Calculated properties

intermetallic BaPdPtBi2 (P21/m) by HSE06 → computed bandgap 0.0 eV
NaBa4Al2B8O18Br3 (P42nm) by HSE06 → computed bandgap 5.0 eV
PuP4O12 (P-1) by HSE06 → computed bandgap 3.3 eV
thallium magnesium tin chloride Tl3Mg2SnCl9 (P-3m1) by r2SCAN+rVV10 → computed bandgap 3.3 eV
rubidium silver mercury chloride Rb2Ag2HgCl6 (R-3m) by HSE06 → computed bandgap 2.3 eV
strontium nickel palladium oxide SrNi3Pd4O12 (Im-3) by HSE06 → computed bandgap 0.4 eV
C15H13MnNO5 (P-1) by HSE06 → computed bandgap 2.5 eV
cesium rubidium cadmium hydride CsRb2CdH5 (I4/mcm) by HSE06 → computed bandgap 3.8 eV
KLuBeS3 (Cmcm) by HSE06 → computed bandgap 3.6 eV
praseodymium cobalt antimonide PrCoSb3 (Pbcm) by r2SCAN (remark: 4f levels left out) → computed bandgap 0.0 eV
BaLaAgTe2Se (Cmcm) by HSE06 → computed bandgap 1.7 eV
Cu2FeSnS4 (CFTS) (P-42m) by HSE06 → computed bandgap 1.0 eV [experimental value: Cu2FeSnS4 (I-42m): optical gap 1.32 eV (at an unstated temperature, from a Tauc plot of absorbance, the lower of two powders, the other giving 1.39 eV)]